compound; space group; case; method; remark; result; measured
HfTi4MoSi4 (hafnium titanium molybdenum silicide); No. 83; -1.2% uniaxial strain along [110]; r2SCAN meta-GGA; -; volume 15 Å³/atom; -
GeS; P4/nmm; -; DFT-LDA; doubtful; volume 18 Å³/atom; GeS (Pnma): volume = 20.48 Å³/atom (diffraction)
intermetallic Ti2Mo2Ru; No. 139; +2.4% uniaxial strain along [100]; r2SCAN meta-GGA; -; "lattice constant c 15.61 Å; density 8.371 g/cm³; mean distance to the nearest neighbour 2.675 Å; shortest distance from Ru to its first shell of neighbours 2.685 Å; longest distance from Ru to its first shell of neighbours 2.685 Å; mean transverse strain -0.514 %"; -
InSiGe2C3N; No. 6; -; r²SCAN+D3(BJ)-ATM; -; electron effective mass 0.36 m_e; -
LaAl4ScO9 (lanthanum aluminum scandium oxide); No. 8; -; BEEF-vdW; doubtful; electron effective mass 1.06 m_e; -
Ga2AlN3 (gallium aluminum nitride); No. 156; -2% biaxial strain in the (0001) plane; PBE0; -; calculated smallest direct gap 4.613 eV; Ga2AlN3 (alloy, P63mc): band gap = 4.09 eV (film, photoluminescence peak)
intermetallic Ru4Pt3; No. 44; -; PET-OMat-S (machine-learned potential); -; bulk modulus 269 GPa; -
Y4BSeS2; No. 74; Imma order with 62% unlike pairs; PET-MAD-S 1.6 (machine-learned potential); -; bulk modulus 85 GPa; -
intermetallic Rh4Co6NiRu; No. 2; -; HSE12s; -; magnetic moment 1.6 μB/atom; -
Mn2AgSnS4 (manganese silver tin sulfide); No. 121; -; DFT-LDA; doubtful: it includes the strain energy of another functional's geometry; formation energy -0.3 eV/atom; -
intermetallic Pt3Au8; No. 12; -; GGA-PBEsol; -; density of states within about 0.4 eV of the Fermi level 0.377 states/eV per atom; -
intermetallic Fe2Mn; No. 71; -; MACE-MPA-0 (machine-learned potential); not the ground state; bulk modulus 128 GPa; -
CsKGe2H6; No. 6; on the lattice of RbKGe2H6; HSE06 hybrid DFT; -; "mean distance to the nearest neighbour 1.875 Å; mean distance from the Cs site to its 9 nearest neighbours 3.042 Å"; -
Y6As5S; C2/m; -; SevenNet-0 (machine-learned potential); -; formation energy -1.7 eV/atom; -
orthorhombic dinickel germanide; -; -; PET-OMat-S (machine-learned potential); -; volume 12 Å³/atom; -
sulfurous anhydride; No. 41; at 0.5 GPa; GLLB-SC; -; calculated smallest direct gap 5.243 eV; -
RbNa2Cu3P2 (rubidium sodium copper phosphide); No. 166; -; GGA-PBEsol; -; elastic Debye temperature 288.8 K; -
CaSbAsO6; No. 162; -; r2SCAN meta-GGA; -; electron effective mass 0.51 m_e; -
Fe3GaGe2; P6/mmm; -; DFT-LDA; -; calculated band gap 0.0 eV; -
intermetallic Ag2Cu3; No. 166; on the lattice of Rh2Cu3; r2SCAN meta-GGA; -; "density of states within about 0.2 eV of the Fermi level 0.261 states/eV per atom; shear modulus (Hill average) 57.31 GPa; Young's modulus (Hill average) 158.3 GPa; elastic constant C11 331.4 GPa; elastic constant C12 188.1 GPa; elastic constant C13 156.3 GPa"; -
cesium silicofluoride; No. 225; +2% biaxial strain in the (111) plane; BLYP; -; volume 21 Å³/atom; unstrained Cs2SiF6 (Fm-3m): volume = 19.52 Å³/atom (diffraction)
Lu6P3As2Bi; No. 12; -; GGA-PBEsol; -; volume 22 Å³/atom; -
Sn2O3H2; No. 148; -; G0W0+BSE; -; "reflectance at 589 nm 11.44 %; refractive index at 589 nm 2.022"; -
intermetallic Y2Au6Al; No. 12; -; SCAN; -; calculated band gap 0.0 eV; -
ZnAg2C2O6; P-3; -; r²SCAN+rVV10; -; electron effective mass 0.60 m_e; -
Mo4GaTe4Se4; F-43m; +1.5% biaxial strain in the (001) plane; GGA-PBEsol; -; "density 7.070 g/cm³; mean distance to the nearest neighbour 2.501 Å; shortest distance from Te to its first shell of neighbours 2.551 Å; longest distance from Te to its first shell of neighbours 2.551 Å; strain normal to the (001) plane -1.721 %"; -
MoNi9Bi2; P4/mmm; -; MACE-MPA-0 (machine-learned potential); -; "shear modulus (Hill average) 57.04 GPa; Young's modulus (Hill average) 151.6 GPa; elastic constant C11 229.3 GPa; elastic constant C12 119.9 GPa; elastic constant C13 107.6 GPa; elastic constant C33 204.9 GPa"; -
Ti6C5O; No. 12; -; GGA-PBEsol; -; density of states within about 0.4 eV of the Fermi level 0.274 states/eV per atom; -
ordered GaTe0.25Se0.75; No. 8; +0.8% uniaxial strain along [010]; vdW-DF-C09; doubtful: the differences between the cells may be largely numerical noise or rounding; electron effective mass 0.12 m_e; -
LaAu6Si2 (lanthanum gold silicide); No. 123; -0.8% biaxial strain in the (001) plane; HSE06 hybrid DFT; -; volume 19 Å³/atom; -
SrLi6Zn4; P-6m2; on the lattice of SrMg6Zn4; r2SCAN meta-GGA; -; bulk modulus 19 GPa; -
Cu2Al2SSe3; P1; -; r2SCAN meta-GGA; -; volume 21 Å³/atom; -